Computed values

[DFT (LDA)] rhombohedral Hf2PSe2 in R-3m, 2D slab, 2-layer-thick film: density of states within about 0.2 eV of the Fermi level = 0.306 states/eV per atom
[DFT-PBEsol] rhombohedral NiAg2Cu4(11-20) surface in R3m, 4.0-Å-thick slab (remark: doubtful): density of states within about 0.2 eV of the Fermi level = 0.512 states/eV per atom, spin polarisation near the Fermi level = -36.78 %
[v2-sregTM] trigonal CoAl5 in P-3m1: density of states within about 0.2 eV of the Fermi level = 0.427 states/eV per atom, spin polarisation near the Fermi level = -21.38 %, largest spin moment on one atom = 0.776 μB
[DFT-HSE06] rhombohedral WPt5(10-10) surface in R32, 4.2-Å-thick slab: density of states within about 0.2 eV of the Fermi level = 0.461 states/eV per atom
[BEEF-vdW] Cr4InAlC2 in P-6m2, (11-20) surface, 7.2 Å film (remark: doubtful): density of states within about 0.2 eV of the Fermi level = 0.777 states/eV per atom, spin polarisation near the Fermi level = 14.29 %, largest spin moment on one atom = 2.468 μB
[DFT-r2SCAN] Ag2CuIn4 in C2/m, (110) surface, 8.1 Å film: density of states within about 0.2 eV of the Fermi level = 0.469 states/eV per atom
[DFT-PBEsol] hexagonal SrRuGe3(11-20) surface in P6_3/mmc, 9.2-Å-thick slab: density of states within about 0.2 eV of the Fermi level = 0.523 states/eV per atom
[HSEsol] Ca2Ag, (10-10)-oriented film, thickness ~7 Å, La replacing the outermost Ca atoms: density of states within about 0.2 eV of the Fermi level = 0.955 states/eV per atom
[DFT-PBEsol] ZrMo4 in I4/m, (100) surface, 7.2 Å film: density of states within about 0.2 eV of the Fermi level = 0.918 states/eV per atom
[DFT-HSE06] tetragonal Ta2Ru(101) surface in P4/mmm, 12.1-Å-thick slab: density of states within about 0.2 eV of the Fermi level = 0.541 states/eV per atom
[PBEsol+SOC] cubic cerium monoantimonide in Fm-3m: density of states within about 0.2 eV of the Fermi level = 4.656 states/eV per atom, largest spin moment on one atom = 0.636 μB, largest orbital moment on one atom, in size = 0.731 μB [lab value: ordered moment = 2.06 μB (for Ce)]
[r2SCAN+SOC] monoclinic Ti3InN(010) surface in C2/m, 4.1-Å-thick slab: density of states within about 0.2 eV of the Fermi level = 0.997 states/eV per atom
[DFT-HSE06] CoNi3 in Imm2, (100) surface, 6.1 Å film (remark: doubtful: the run may have ended in a false, metastable or unconverged electronic or spin state): density of states within about 0.2 eV of the Fermi level = 0.205 states/eV per atom, spin polarisation near the Fermi level = 26.50 %, largest spin moment on one atom = 2.310 μB
[r2SCAN+SOC] NbPt3 in Pmmn, (100) surface, 9.1 Å film: density of states within about 0.2 eV of the Fermi level = 0.593 states/eV per atom
[DFT-PBEsol] VCr2 in I4/mmm, (001) surface, 12.9 Å film: density of states within about 0.2 eV of the Fermi level = 0.661 states/eV per atom, spin polarisation near the Fermi level = 5.30 %, largest spin moment on one atom = 1.999 μB
[rVV10] Np2Ni2In in P4/mbm, (100) surface, 10.5 Å film (remark: not the ground state): density of states within about 0.2 eV of the Fermi level = 1.925 states/eV per atom, spin polarisation near the Fermi level = 63.22 %, largest spin moment on one atom = 3.839 μB
[DFT-PBEsol] Sc3TiIr4 in P4/mmm, (110) surface, 8.7 Å film: density of states within about 0.2 eV of the Fermi level = 0.660 states/eV per atom
[rev-vdW-DF2] orthorhombic SrPtCuAl5(010) surface in Imm2, 18.2-Å-thick slab: density of states within about 0.2 eV of the Fermi level = 0.310 states/eV per atom
[DFT-PBEsol] hexagonal BaCaNi4Ge2(11-20) surface in P-6m2, 8.1-Å-thick slab (remark: doubtful): density of states within about 0.2 eV of the Fermi level = 0.801 states/eV per atom
[DFT-PBEsol] orthorhombic TeSe(001) surface in P2_12_12_1, 11.0-Å-thick slab (remark: doubtful): density of states within about 0.2 eV of the Fermi level = 0.273 states/eV per atom
[DFT-r2SCAN] tetragonal Zr4NS(100) surface in I4_1md, 7.9-Å-thick slab: density of states within about 0.2 eV of the Fermi level = 0.847 states/eV per atom
[HSE06+D3(BJ)] 1T-tantalum(IV) telluride in P-3m1: density of states within about 0.2 eV of the Fermi level = 0.500 states/eV per atom, mean Fermi velocity = 6.056 10⁵ m/s
[v2-sregTM] CrB-type yttrium monosilicide(001) surface in Cmcm, 17.1-Å-thick slab: density of states within about 0.2 eV of the Fermi level = 0.564 states/eV per atom
[DFT-r2SCAN] NbV2Ga2 in C2/m: density of states within about 0.2 eV of the Fermi level = 0.518 states/eV per atom